Simulation summary

- orthorhombic Ga2BAsSb2 (Imm2, orthorhombic): DFT-PBEsol formation energy from the elements 0.1 eV atom⁻¹
- Mo2S3Se (C2/m), +0.8% biaxial strain in the (100) plane: DFT (LDA) calculated VBM–CBM gap 0.6 eV [experimental value: Mo2S3Se (alloy, P63/mmc): optical gap = 1.79 eV (1 layer, photoluminescence)]
- hexagonal ordered Mo0.5W0.5S2 (P-6m2, hexagonal): PBE+D3(BJ) ρ_calc 6.517 g/cm³, mean nearest-neighbour distance 2.403 Å, lattice constant a 3.151 Å, unit cell dimension c 12.09 Å, W-site bond length averaged over the 6 nearest neighbours 2.407 Å
- orthorhombic ordered Sn0.5Si0.5O2 (P21212, orthorhombic): DFT-PBEsol calculated VBM–CBM gap 2.5 eV
- B2 HgMn: DFT-PBEsol average volume per atom 17 Å³ per atom [experimental value: volume = 18.21 Å³/atom (diffraction)]
- ZrSi3Ge4 (P3m1): DFT-HSE06 calculated direct gap E_g,dir 0.980 eV
- orthorhombic Au2Na4CSe (Amm2, orthorhombic): PW91 formation energy from the elements -0.2 eV atom⁻¹
- Cs2PtI3F3 (Fmm2): PET-MAD-S 1.6 (machine-learned potential) formation energy from the elements -1.7 eV atom⁻¹